Simulation summary

When Pb2ZnSnS4 (R-3m) (on the lattice of Pb2CdSnS4) is calculated with GW (G0W0 from r²SCAN), the computed smallest direct gap is 0.641 eV. When RuMg2H6 (Fm-3m, No. 225) (at a pressure of 3 GPa) is calculated with DD-RSH-CAM (remark: doubtful: the k-points may have missed a band edge, or a crossing of bands), the computed smallest direct gap is 5.511 eV. When AlGa2N3 (P3m1, No. 156) (under biaxial strain of +2% in the (0001) plane, other dimensions fixed) is calculated with rVV10, the computed smallest direct gap is 2.179 eV. As measured, AlGa2N3 (alloy, P63mc) has a band gap of 4.09 eV (film, photoluminescence peak). When thiourea (CH4N2S) (Pnma) (at 3 GPa) is calculated with r²SCAN-L, the computed smallest direct gap is 3.288 eV. When AlIn5As4Sb2 (Pmm2, No. 25) (applied [010]–[100] shear of +3.6%) is calculated with M11, the computed smallest direct gap is 4.340 eV. We ran LDA on Ba2MgS2Br2 (I4/mmm) (+3.6% biaxial strain in the (001) plane) and found that its computed smallest direct gap is 2.820 eV. We ran HSE06 on PbPdF6 (R-3m, No. 166) and found that its computed smallest direct gap is 4.030 eV. We ran SCAN+rVV10 on PbNiTi (F-43m, No. 216) (in the TiPtPb lattice) and found that its computed smallest direct gap is 1.071 eV.